Simulation summary

rock-salt SrO; GW (G0W0@PBE); theoretical VBM–CBM gap 4.81 eV [lab value: band gap 5.8 eV]
wurtzite InP in No. 186; rVV10; theoretical VBM–CBM gap 0.26 eV [lab value: InP (P63mc): band gap 1.42 eV (nanostructure, 300 K, photoluminescence)]
AlNb₂C MAX phase in No. 194, uniaxially strained by +1.2% along [0001]; PBEsol; theoretical VBM–CBM gap 0.00 eV [lab value: unstrained AlNb2C (MAX phase, P63/mmc): band gap 0 eV (a metal, no gap)]
NiB in Cmcm, -3.6% biaxial strain in the (100) plane, other dimensions held; AM05; theoretical VBM–CBM gap 0.00 eV [lab value: unstrained NiB (Cmcm): band gap 0 eV (metallic, no gap)]
PdK₂C₂ in No. 164, uniaxially strained by +1% along [0001]; PBEsol; theoretical VBM–CBM gap 1.38 eV [lab value: PdK2C2 (P-3m1): optical gap 2.55 eV (at the absorption edge's inflection point, at an unstated temperature, by diffuse reflectance, on a powder)]
Be₂C in No. 225, P = 15 GPa; HSE06; theoretical VBM–CBM gap 1.98 eV
TiCoBi in F-43m; r²SCAN; theoretical VBM–CBM gap 1.03 eV
SnAuMg in No. 186; PBE; theoretical VBM–CBM gap 0.00 eV